Computed values

[rev-vdW-DF2] Nb₂Tl₅S₄Br₉ (C2/m, monoclinic), In incorporated on the Tl sublattice (6-fold site), 1/10 substitution: computed largest energy gap near the Fermi level = 1.624 eV, computed HOMO-LUMO gap = 1.624 eV
[HSE06] LaAgCu₂F₈ (C2, monoclinic), Au incorporated on the Cu sublattice (site 2 of 2), 1/4 substitution: computed largest energy gap near the Fermi level = 3.071 eV, computed HOMO-LUMO gap = 0.000 eV
[N12-SX] Ga₄Al₄P₇As (P1, triclinic): computed largest energy gap near the Fermi level = 2.293 eV, computed HOMO-LUMO gap = 2.293 eV
[HSE06] Sn₇Si₅ (Pm, monoclinic): computed largest energy gap near the Fermi level = 0.577 eV, computed HOMO-LUMO gap = 0.577 eV
[GW (G₀W₀@r2SCAN)] Hg2Zn2S3Se (Pm), neutral S vacancy (site 2 of 3), 32-atom cell: computed largest energy gap near the Fermi level = 1.496 eV, computed HOMO-LUMO gap = 1.496 eV
[HSE06] CuBC₄N₄ (P4̄3m, cubic), Ga incorporated on the B sublattice, 1/4 substitution: computed largest energy gap near the Fermi level = 4.696 eV, computed HOMO-LUMO gap = 4.696 eV
[HSE06] OsSbTe (P2₁/c, monoclinic): computed largest energy gap near the Fermi level = 1.463 eV, computed HOMO-LUMO gap = 1.463 eV
[r2SCANh] β-Si₃N₄, Nb incorporated on the Si sublattice, 8.33% Nb doping: computed largest energy gap near the Fermi level = 2.187 eV, computed HOMO-LUMO gap = 1.392 eV, total spin moment per cell = 1 μ_B; vs measured: undoped Si3N4 (amorphous): band gap 5.0 eV (approximate value)
[HSE06] In₃Al₃As₂Sb₄ (Cm, monoclinic), Te incorporated on the Sb sublattice (site 4 of 4), 25% Te doping: computed largest energy gap near the Fermi level = 0.323 eV, computed HOMO-LUMO gap = 0.000 eV
[CAM-B3LYP] SrCaMgPSb (Cc, monoclinic), neutral Ca on the Sr site, 30 atoms per supercell: computed largest energy gap near the Fermi level = 4.235 eV, computed HOMO-LUMO gap = 4.235 eV
[r2SCAN] palmierite-type Ba₃V₂O₈, Sr incorporated on the Ba sublattice (10-fold site), 16.7% Sr doping: computed largest energy gap near the Fermi level = 4.164 eV, computed HOMO-LUMO gap = 4.164 eV; vs measured: undoped Ba3V2O8 (R-3m): optical gap 3.57 eV (powder, diffuse reflectance edge)
[DSH] Ag2AlAsS4 (P1), Sn substituting for As, 1 in 4 (remark: doubtful): computed largest energy gap near the Fermi level = 0.846 eV, computed HOMO-LUMO gap = 0.846 eV
[PBEsol] MgAuCuO₄ (Imma, orthorhombic), Na incorporated on the Mg sublattice, 1/4 substitution (remark: doubtful: it relaxed to a cell whose proportions differ from the given one's by over 8%): computed largest energy gap near the Fermi level = 0.300 eV, computed HOMO-LUMO gap = 0.000 eV
[HSE06] monoclinic InVO4 (C2/m), Zr substituting for V (site 1 of 2), 1 in 4: computed largest energy gap near the Fermi level = 2.360 eV, computed HOMO-LUMO gap = 2.360 eV, total spin moment per cell = 1 μ_B, maximum spin magnetic moment on a single atom = 0.502 μ_B
[optB88-vdW] Ba₃Se₂Po (P3̄m1, trigonal), neutral Se on the Po site, 24 atoms per supercell: computed largest energy gap near the Fermi level = 1.565 eV, computed HOMO-LUMO gap = 1.565 eV
[r2SCAN+D3(BJ)] AlSBr (C2/m, monoclinic): computed largest energy gap near the Fermi level = 3.716 eV, computed HOMO-LUMO gap = 3.716 eV